First-principles data

formula	space group	system	theory	remark	result	lab value
tetragonal CsRbLi2S2	P4mm	-	DFT-HSE06	-	lowest optical phonon frequency at Γ (imaginary shown as negative) 63.63 cm⁻¹	-
monoclinic Zr2CoNi	P2_1/m	+0.5% biaxial strain in the (001) plane	EAM (force field)	doubtful: it relaxed to a cell whose proportions differ from the given one's by over 8%	cell volume per atom 16.1 Å³ per atom	-
tetragonal BaCrNiAs2	I-4m2	at 8 GPa	SevenNet-l3i5 (machine-learned potential)	doubtful: it relaxed to a cell whose proportions differ from the given one's by over 8%	lowest optical phonon frequency at Γ (imaginary shown as negative) 90.30 cm⁻¹	-
orthorhombic W2InGaO8	Imm2	at 6 GPa	HSE12	-	electronic density of states near the Fermi level (within about 0.4 eV) 0.201 states/eV per atom	-
Rb2Li2ZnCdSe4	C222	-	PBEsol+D3(BJ)	-	cell volume per atom 23.4 Å³ per atom	-
tetragonal Zr3Sc3Ru2Pd4	I4/mmm	+1.6% biaxial strain in the (110) plane, other dimensions held	DFT-r2SCAN	-	average distance from each atom to its closest neighbor 2.858 Å; shortest center-to-vertex distance in the Sc coordination polyhedron 2.843 Å; longest Sc bond length in the first coordination shell 3.463 Å	-
PbSbO2I	I4mm	-	DFT-r2SCAN	without LO-TO splitting	ω_max(Γ) 405 cm⁻¹	-
monoclinic In3Al3GaSbAs6	Cm	-	DFT-PBEsol	-	vL (polycrystal) 4.585 km s⁻¹; transverse acoustic velocity vT in polycrystalline form 2.546 km s⁻¹; θD from elastic constants 286.1 K	-
α-beryllia	-	-	PET-OMAD-S+D3(BJ) (machine-learned potential)	-	lowest optical phonon frequency at Γ (imaginary shown as negative) 301.1 cm⁻¹; lattice thermal conductivity at 300 K, averaged over x, y and z 389.1 W m-1 K-1; basal-plane (⊥ c) lattice thermal conductivity at T = 300 K 389.8 W m-1 K-1; lattice thermal conductivity κL along c at 300 K 387.6 W m-1 K-1; κl,avg (300 K, no isotope scattering) 396.8 W m-1 K-1	thermal conductivity = 250 W/(m K) (substrate), thermal conductivity = 370 W/(m K) (bromellite, in the basal plane), thermal conductivity = 2.5 W/(cm K) (approximate)
tetragonal Cu3Sc3SiSe8	P-4	-2.4% biaxial strain in the (001) plane	PET-OMAD-S (machine-learned potential)	-	cell volume per atom 23.6 Å³ per atom	-
orthorhombic TaNbPt3	Cmcm	-	DFT-r2SCAN	-	E_f -0.66 eV atom⁻¹	-
tetragonal CoAu3	P4/mmm	-	MACE-MPA-0 (machine-learned potential)	not the ground state	cell volume per atom 16.4 Å³ per atom	-
tetragonal BaCu2S2	I4_1/amd	-2% biaxial strain in the (001) plane	DFT-r2SCAN	-	cell volume per atom 24.3 Å³ per atom	unstrained BaCu2S2 (Pnma): volume = 19.51 Å³/atom (diffraction)
rhombohedral MgCd3Sn2O8	R-3m	-	DFT-r2SCAN	-	average electron effective mass 0.21 m0	-
trigonal PbCd3S2Te2	P3m1	-	MACE-MPA-0 (machine-learned potential)	-	cell volume per atom 33.5 Å³ per atom	-
tetragonal RuCu3	I4/mmm	-	DFT-PBEsol	-	theoretical Eg 0.00 eV	-
hexagonal SrAg2Al3	P6/mmm	-	MS2	-	electronic density of states near the Fermi level (within about 0.2 eV) 0.298 states/eV per atom	-
trigonal SrGa2Ge2	P-3m1	-	WC	-	E_f -0.40 eV atom⁻¹	-
orthorhombic Ga2AlB2N5	Imm2	at 6 GPa	rVV10	-	cell volume per atom 8.9 Å³ per atom	-
tetragonal ZnFeSe2	P-4m2	-	sX-LDA	not the ground state	magnetic moment per atom 1.00 μ_B/atom	-
Zn4SSeTe2	R3m	-	HLE16	-	average electron effective mass 0.22 m0	-
LaScS2	P4/mmm	-	HSEsol	-	theoretical Eg 0.00 eV	-
Al4NP2As	Pmm2	-0.5% uniaxial strain along [001]	DFT-PBEsol	doubtful	average electronic part of the relative permittivity 9.210; zero-frequency electronic refractive index (directional average) 3.035	-
rhombohedral Zr3Sb2	R-3m	-	r2SCAN+SOC	-	cell volume per atom 25.2 Å³ per atom	-